{"compound": "Sn3La2Na2O10", "space_group": "#139", "method": "DFT (r2SCAN)", "ρ [g/cm3]": 5.853, "mean nearest-neighbour (NN) spacing [angstrom]": 2.086, "unit-cell parameter a [angstrom]": 3.979, "c-axis length [angstrom]": 30.10, "mean first-shell distance at the Sn site [angstrom]": 2.022}
{"compound": "theta-Al2O3", "space_group": "#12", "system": "+2% equibiaxial strain in (001)", "method": "DFT-PBEsol", "mean atomic volume [Å³ per atom]": 10, "lab value": "unstrained Al2O3 (C2/m): volume = 9.37 Å³/atom (diffraction)"}
{"compound": "alpha-WO3", "space_group": "#129", "system": "-1.5% equibiaxial strain in (100)", "method": "MACE-MPA-0 (machine-learned potential)", "mean atomic volume [Å³ per atom]": 14, "lab value": "unstrained WO3 (P4/nmm): volume = 13.83 Å³/atom (diffraction)"}
{"compound": "CdAg", "space_group": "Pm-3m", "method": "PET-MAD-S 1.6 (machine-learned potential)", "enthalpy of formation [eV/atom]": -0.1, "lab value": "formation enthalpy = -10.9 kJ/mol, or -0.0565 eV/atom (298 K)"}
{"compound": "GaTl3Li4Se8", "space_group": "#160", "method": "DFT-PBE", "ρ [g/cm3]": 5.144, "mean nearest-neighbour (NN) spacing [angstrom]": 2.510, "unit-cell parameter a [angstrom]": 8.478, "c-axis length [angstrom]": 20.88, "average nearest-neighbor distance at the 4-coordinate Tl site [angstrom]": 2.746}
{"compound": "NbMoCN", "space_group": "#25", "method": "DFT-PBEsol", "ρ [g/cm3]": 8.543, "mean nearest-neighbour (NN) spacing [angstrom]": 2.184, "unit-cell parameter a [angstrom]": 2.922, "unit-cell edge length b [angstrom]": 5.658, "c-axis length [angstrom]": 5.052, "average nearest-neighbor distance at the 6-coordinate Mo site [angstrom]": 2.186}
{"compound": "ZnSiN2", "space_group": "#160", "method": "TASK", "reciprocal of the direction-averaged inverse hole effective mass [m_0]": 0.866}
{"compound": "HfNI", "system": "sheet, +2% biaxial strain in its plane", "method": "rSCAN", "computed VBM–CBM gap [eV]": 1.4}